DFT results

Ba2LaRuO6 (P-1), biaxial ε_∥ = +1%, (100) plane | PBEsol (remark: not the ground state) | largest spin moment on one atom: 1.670 μB | energy relative to the unstrained cell: 1.579 meV/atom | mean in-plane stress, positive in tension: 1.656 GPa; vs measured: unstrained Ba2LaRuO6 (P-1): ordered moment 1.96 μB (powder, for Ru, neutron diffraction)
chromium(III) selenide (R-3c) | HSE06 | largest spin moment on one atom: 3.181 μB; vs measured: Cr2Se3 (R-3): ordered moment 2.6 μB (for Cr, 6.5 K, quoted from the magnetic structure study of Adachi et al.)
CuCd2As2O8 (P-1) | PBEsol+U | largest spin moment on one atom: 0.670 μB
manganese antimonate (P-31m) | PBEsol | largest spin moment on one atom: 4.355 μB; vs measured: MnSb2O6 (trigonal chiral P321): ordered moment 4.6 μB (for Mn, 2.6 K, neutron powder diffraction)